Formula & Space group & System & Method & Remark & Result & observed \\
\hline
hafnium tantalum nitride (HfTaN) & No. 129 & (100) surface, film 6.5 angstroms in thickness & HSE06 & - & calculated band-gap energy 0.00 eV & - \\
Ba2PtPd & P21/m & (010) surface, 9.2 Å film & SG4 & - & calculated band-gap energy 0.00 eV & - \\
intermetallic TaZn8 & No. 139 & (110) surface, film 11.6 angstroms in thickness & HSE06 & - & calculated band-gap energy 0.00 eV & - \\
intermetallic PtAu4Ag4 & No. 139 & (001) surface, film 4.1 angstroms in thickness & r2SCAN & doubtful & work function Φ 4.90 eV & - \\
CaPS3 & - & C substitutional on P (C_P) in a sheet, sublattice concentration 1/6 & r2SCAN & doubtful: the cell's symmetry or starting geometry may have kept it from a lower structure & ionisation energy 7.04 eV & - \\
Ba2PtAuAl4 & - & (010) film, about 8 Å thick (on the ordered crystal's own axes), with Ga for the outermost Al & PBEsol & - & work function Φ 3.64 eV & - \\
silicon(IV) sulfide (SiS2) & No. 14 & - & r2SCAN+D3(BJ) & - & V/N 22.8 Å^3/atom & SiS2 (I-42d): volume 21.34 Å³/atom (diffraction) \\
W6V2CN7 & No. 156 & P substitutional on N (P_N) (site 7 of 7), 14.3% P-doped & r2SCAN-L & - & density of states N(E) averaged over approximately EF ± 0.4 eV 0.453 states/eV per atom & - \\
Sn4TaS7Se3 & No. 156 & - & HSE06+D3(BJ) & - & density of states N(E) averaged over approximately EF ± 0.4 eV 0.140 states/eV per atom & - \\
europium dicarbide (EuC2) & No. 139 & (100) surface, film 9.5 angstroms in thickness & r2SCAN & - & calculated band-gap energy 0.00 eV & - \\
ordered Sn0.25Si0.25Ge0.5 & No. 44 & (110) surface, H-passivated thin film, t = 7.8 Å & HSE06 & - & calculated lowest direct bandgap 2.376 eV & - \\
ordered InAs0.5Sb0.5 & No. 1 & - & PBEsol & - & calculated electronic gap between occupied and empty levels 0.000 eV & - \\
intermetallic V4Mo3 & No. 166 & Ti substitutional on vanadium (Ti_V) (site 1 of 2), sublattice concentration 1/16 & r2SCAN & - & substitution energy 0.29 eV & - \\
Ir7SbSi10 & No. 6 & middle pair & HISS & - & density of states N(E) averaged over approximately EF ± 0.4 eV 0.134 states/eV per atom & - \\
B2 PdMn & - & Cu substitutional on Mn (Cu_Mn), sublattice concentration 1/16 & MS-B86bl & - & density of states N(E) averaged over approximately EF ± 0.4 eV 0.483 states/eV per atom; electron spin polarization in an energy window around EF -1.93 %; net magnetic moment of the simulation cell (spin only) 4.787 Bohr magnetons; highest spin magnetic moment among all atomic sites 4.132 Bohr magnetons & - \\
intermetallic W5Ag3 & No. 71 & (100) surface, film 5.0 angstroms in thickness & HSE06 & doubtful: it includes the strain energy of another functional's geometry & E_surf 2.33 J m-2 & - \\
nickel lead platinum oxide (Ni2PbPtO6) & No. 146 & neutral interstitial Li atom (Li_i), supercell of 40 atoms & PBEsol & - & greatest distance moved by any host atom 0.440 Å & - \\
ordered In0.4Al0.6P0.2As0.8 & No. 119 & neutral As self-interstitial (As_i), relative to the pure elements, supercell of 30 atoms & r2SCAN & - & formation energy E_f 3.02 eV & - \\
AlSCl & - & neutral vacancy on the S sublattice (V_S) in a sheet, supercell of 36 atoms & HSE06 & - & calculated largest energy gap near the Fermi level 3.346 eV; calculated electronic gap between occupied and empty levels 3.346 eV & - \\
intermetallic CaPtAl2 & No. 160 & (11-20) surface, film 4.3 angstroms in thickness & PET-MAD-S 1.6 (machine-learned potential) & - & E_surf 1.15 J m-2 & - \\
LN-type zinc metatitanate & - & Mo substitutional on Zn (Mo_Zn), sublattice concentration 1/8 & DD-r2SCANH & - & calculated largest energy gap near the Fermi level 2.109 eV; calculated electronic gap between occupied and empty levels 1.860 eV; net magnetic moment of the simulation cell (spin only) 2 Bohr magnetons & undoped ZnTiO3 (R-3): band gap 3.1 eV \\
Ag12GaSn3 & P4/mmm & neutral Ag-on-Sn antisite (site 1 of 2), 32-atom cell, from the pure elements & AM05 & doubtful: it includes the strain energy of another functional's geometry & formation energy E_f 0.30 eV & - \\
Cr3Se4 & P-1 & - & HSE06 & - & density of states N(E) averaged over approximately EF ± 0.4 eV 0.015 states/eV per atom; highest spin magnetic moment among all atomic sites 3.452 Bohr magnetons & Cr3Se4 (C2/m): ordered moment 4 μB (for Cr, 4.2 K, Cr I site) \\
MgPd6Ag5 & C2/m & neutral Ag vacancy (site 1 of 3), 36-atom cell & r2SCAN+D3(BJ) & - & density of states N(E) averaged over approximately EF ± 0.4 eV 0.424 states/eV per atom & - \\